First-principles data

Task: estimate the DFT (r2SCAN) result for GeSi2 in P-3m1 (+2.4% biaxial strain in the (0001) plane).
Answer: energy relative to the unstrained cell 15.82 meV/atom and mean in-plane stress, positive in tension 4.951 GPa

Task: estimate the DFT (r2SCAN) result for Al4Ga3LiCa2 in No. 115 (at the lattice parameters of Ca2CuGa3Al4).
Answer: bulk modulus 68 GPa

Q: What does PET-MAD-S 1.6 (machine-learned potential) give for Y3Ag2Al7 in R-3m?
A: The bulk modulus is 79 GPa.

Q: What does rev-vdW-DF2 give for C4H5N3Se in P-1?
A: The volume is 11 Å³ per atom.

Task: estimate the r2SCAN+D3(BJ) result for Sn3Nb2Se10 in No. 12 (at the lattice parameters of Nb2Sn3S10).
Answer: mean distance to the nearest neighbour 2.589 Å and mean distance from the Se site to its first shell of neighbours 2.630 Å

Q: What does DFT-PBEsol give for W6NiGa in Pm-3?
A: The density of states within about 0.2 eV of the Fermi level is 0.559 states/eV per atom.

Q: What does DFT (LDA) give for AgPd2Zn in Fm-3m (started as Fm-3m)?
A: The bulk modulus is 180 GPa.

As measured, Nb2O5 (α) has an electron mass of 4 m_e (oxygen-deficient, n-type, Seebeck effect).
Q: What does DFT-PBEsol give for Nb2O5 in No. 12 (shear strain of +1.12% between the [100] and [010] directions)?
A: The electron effective mass is 0.72 electron masses.

Q: What does DFT-PBEsol give for ScYLa2O6 in No. 187?
A: The volume is 19 Å³ per atom.

Q: What does MS1 give for CaAt2 in P-3m1 (+1% biaxial strain in the (0001) plane)?
A: The hole mass (harmonic mean over directions) is 0.641 m_e.

Q: What does DFT-PBEsol give for Cu2Gd2S5 in No. 84?
A: The elastic constant C13 is 56.23 GPa, the elastic constant C33 is 157.8 GPa, the elastic constant C44 is 3.86 GPa, the largest spin moment on one atom is 6.884 μB and the Poisson's ratio (Hill average) is 0.416.

Experiment gives UPSe (P4/nmm) a volume of 21.30 Å³/atom (diffraction).
Task: estimate the DFT (r2SCAN) result for UPSe in P4/nmm.
Answer: volume 22 Å³ per atom

Task: estimate the r2SCAN+SOC result for AuAgCu8 in No. 10.
Answer: density of states within about 0.2 eV of the Fermi level 0.273 states/eV per atom

Task: estimate the DFT (r2SCAN) result for SnAg2Se2Te in No. 36 (remark: doubtful: the gap is so narrow that the bands may be inverted).
Answer: hole mass (harmonic mean over directions) 0.358 m_e

Q: What does r2SCAN+D3(BJ) give for TiVIr6 in P-6m2 (at 10 GPa)?
A: The volume is 13 Å³ per atom.

Task: estimate the DFT-PBEsol result for Y3La5Sb8 in No. 166.
Answer: formation energy -1.2 eV per atom

Task: estimate the SevenNet-0 (machine-learned potential) result for NiZn7 in No. 225.
Answer: longitudinal speed of sound in a polycrystal 3.812 km/s, transverse speed of sound in a polycrystal 1.098 km/s and elastic Debye temperature 155.1 K

Experimentally, unstrained V (Im-3m) has a band gap of 0 eV (a metal, no gap).
Task: estimate the AM05 result for V in Im-3m (+1% biaxial strain in the (111) plane).
Answer: theoretical band gap 0.0 eV

Task: estimate the optPBE-vdW result for Au9MnHf2 in No. 123 (at the lattice parameters of Nb2MnAu9).
Answer: density of states within about 0.4 eV of the Fermi level 0.852 states/eV per atom, spin polarisation near the Fermi level -17.51 % and largest spin moment on one atom 4.088 μB

Task: estimate the HSE12s result for ordered Ga0.8Al0.2P0.4As0.6 in No. 44 (+2.4% biaxial strain parallel to (010)).
Answer: theoretical smallest direct gap 1.714 eV and median energy of the optical transitions 5.101 eV

In the lab, unstrained W (β (A15, Cr3Si type), Pm-3n) shows a density of 19.1 g/cm³ (pycnometric).
Task: estimate the DFT (r2SCAN) result for A15 W (ε_[110] = -0.5%, uniaxial).
Answer: density 18.88 g/cm³, mean distance to the nearest neighbour 2.600 Å, shortest distance from W to its first shell of neighbours 2.527 Å, longest distance from W to its first shell of neighbours 3.104 Å and mean transverse strain 0.163 %

Task: estimate the hybrid DFT (HSE06) result for Al4Co3Pt in No. 123 (ε_[110] = +1.5%, uniaxial).
Answer: theoretical band gap 0.0 eV

Task: estimate the hybrid DFT (HSE06) result for HfSc3N4 in No. 65 (ε_[001] = -2%, uniaxial).
Answer: theoretical band gap 0.0 eV

Q: What does DFT-PBEsol give for Al2HgCu2S5 in No. 9?
A: The theoretical band gap is 0.3 eV.

Q: What does EAM (force field) give for CoPt4 in I4/mmm?
A: The volume is 14 Å³ per atom.

Task: estimate the PBEsol+SOC result for Ba3OsSb2O6 in P-3m1.
Answer: density of states within about 0.4 eV of the Fermi level 0.355 states/eV per atom

Q: What does r2SCAN+D3(BJ) give for C6H18AlCl3N2 in No. 62 (ε_[100] = +1%, uniaxial)?
A: The electron effective mass is 1.16 electron masses.

Task: estimate the DFT-PBEsol result for Mo2VHfN4 in No. 156.
Answer: formation energy -1.0 eV per atom

Q: What does DFT (LDA) give for ordered PtReSe2.5Te1.5 in No. 156?
A: The density of states within about 0.4 eV of the Fermi level is 0.672 states/eV per atom.

Task: estimate the TPSSh result for SnHfO4 in No. 129.
Answer: theoretical smallest direct gap 2.295 eV

Q: What does HSE06+D3(BJ) give for 1T-VSe2 (at 0.5 gigapascals)?
A: The volume is 19 Å³ per atom.

Q: What does hybrid DFT (HSE06) give for CoLi2Sr2O2Se2 in No. 139?
A: The largest spin moment on one atom is 2.449 μB.